DFT results

Task: estimate the revPBE result for GaYBa2Te5 in Cmc2_1, No. 36.
Answer: lattice parameter a 4.536 Å, unit-cell edge length b 20.957 Å and cell parameter along the c axis 14.394 Å
In the lab, it shows a = 4.441, b = 20.035, c = 14.053 Å (153 K, diffraction, on the paper's own axes).

Q: What does HSEsol give for AuTeI in P2_1/c, No. 14?
A: The E_form is -0.14 eV atom⁻¹.

Task: estimate the DFT (LDA) result for CsCl-type GaRu.
Answer: magnetic moment per atom 0.00 μB per atom

Task: estimate the HSEsol result for VNaSi2O6 in C2/c, No. 15.
Answer: E_form -2.85 eV atom⁻¹

Q: What does DD-RSH-CAM give for SnCu2Tl2S4 in Ibam, No. 72 (on the r2SCAN structure) (remark: without spin–orbit coupling, which may invert its bands)?
A: The computed band gap Eg is 1.35 eV.
In the lab, it shows a band gap of 1.4 eV (powder).

Task: estimate the r2SCAN+rVV10 result for NbKO3 in Pm-3m, No. 221.
Answer: elastic stiffness constant C33 436 GPa, elastic stiffness constant C44 102 GPa and elastic stiffness constant C66 102 GPa
As measured, it has a C44 of 90 GPa (cubic, high-temperature cubic phase).

Task: estimate the HSEsol result for TiFe in Pm-3m.
Answer: lattice parameter a 3.029 Å
When it is measured, a = 2.975 Å (CsCl type).

Task: estimate the vdW-DF3-opt2 result for Cr3B4 in Immm, No. 71.
Answer: magnetic moment per atom 0.00 μB per atom

Q: What does r2SCAN0 give for orthorhombic CuTe?
A: The lattice parameter a is 3.087 Å, the unit-cell edge length b is 4.121 Å and the cell parameter along the c axis is 7.381 Å.
Measurements on it find a = 3.154, b = 4.093, c = 6.962 Å (vulcanite, orthorhombic Pmmn, on the paper's own axes).

Task: estimate the BEEF-vdW result for β-AlLi in Fd-3m, No. 227.
Answer: lattice parameter a 6.330 Å
In the lab, it shows a = 6.367 Å (NaTl type, 300 K).

Task: estimate the hybrid DFT (HSE06) result for Sr-åkermanite (MgSr2Si2O7).
Answer: E_form -3.10 eV atom⁻¹
When it is measured, the formation enthalpy is -921.74 kcal/mol (298 K).

Task: estimate the revPBE result for tetragonal spinel Mn3O4.
Answer: maximum phonon frequency at Γ with the non-analytical term correction 613 cm^-1

Task: estimate the DFT (LDA) result for NiTa2O6 in P42/mnm.
Answer: ε_inf 8.00

Task: estimate the vdW-DF-cx result for NaLuS2 in R-3m.
Answer: volume 21.4 Å³/atom
In the lab, NaLuS2 (R-3m) shows a volume of 21.69 Å³/atom (300 K, diffraction).

Task: estimate the vdW-DF-cx result for Na3As-type Na3Sb.
Answer: lattice parameter a 5.361 Å and cell parameter along the c axis 9.535 Å
When Na3Sb (P63/mmc) is measured, a = 5.366, c = 9.515 Å (hexagonal).

Task: estimate the BLYP result for GaTlTe2 in I4/mcm, No. 140.
Answer: E_form -0.40 eV atom⁻¹

Task: estimate the RPBE result for black orthorhombic PbCsI3.
Answer: lattice parameter a 9.279 Å, unit-cell edge length b 12.974 Å and cell parameter along the c axis 9.061 Å
As measured, PbCsI3 (Pnma) has a = 8.864, b = 12.484, c = 8.578 Å (295 K, diffraction, on the paper's own axes).

Q: What does PBE+D3 give for trigonal Te in P3_121, No. 152?
A: The lattice parameter a is 4.312 Å and the cell parameter along the c axis is 5.971 Å.
Experimentally, it has a = 4.457, c = 5.929 Å (hexagonal (A8), 293 K).

Task: estimate the G₀W₀@r2SCAN+U result for rock-salt NiO (on the r2SCAN+U structure).
Answer: computed band gap Eg 4.40 eV
Experiment gives it a band gap of 4.2 eV (rocksalt).

Q: What does BEEF-vdW give for hemimorphite (Zn4Si2O7(OH)2·H2O)?
A: The G (polycrystalline average) is 25.9 GPa, the isotropic modulus of elasticity E is 70.0 GPa, the isotropic Poisson ratio ν is 0.349, the elastic stiffness constant C11 is 107 GPa, the elastic stiffness constant C12 is 74.8 GPa and the elastic stiffness constant C13 is 49.6 GPa.
In experiments on it, the shear modulus is 27 GPa (hemimorphite, single crystal, 298 K, Voigt-Reuss-Hill average from single-crystal moduli, Brillouin spectroscopy) and the Poisson's ratio is 0.345 (single crystal, Brillouin scattering).

Q: What does B3LYP give for ZnBaF4 in Cmc2_1, No. 36?
A: The lattice parameter a is 4.214 Å, the unit-cell edge length b is 14.938 Å and the cell parameter along the c axis is 5.965 Å.
In experiments on it, a = 4.191, b = 14.528, c = 5.837 Å (100 K, diffraction, on the paper's own axes).

Q: What does DFT-PBE give for α-NiS in P6_3/mmc, No. 194?
A: The computed band gap Eg is 0.00 eV.
As measured, it has a band gap of 0.15 eV (hexagonal NiAs-type, low-temperature phase, single crystal, optical reflectivity).

Task: estimate the rev-vdW-DF2 result for KAg2SbS3 in P-1.
Answer: volume 24.5 Å³/atom
As measured, KAg2SbS3 (P-1) has a volume of 24.70 Å³/atom (293 K, diffraction).

Task: estimate the rev-vdW-DF2 result for B1 LaS.
Answer: elastic stiffness constant C33 211 GPa, elastic stiffness constant C44 22.0 GPa and elastic stiffness constant C66 22.0 GPa